## cubic ZrO2 (space group Fm-3m)
PBE+rVV10L results
mean atomic volume: 11.1 A^3/atom
observed: volume 10.99 Å³/atom (diffraction)

## Sr2NiOsO6 (space group I4/m)
r2SCAN results
maximum local spin moment: 1.730 Bohr magnetons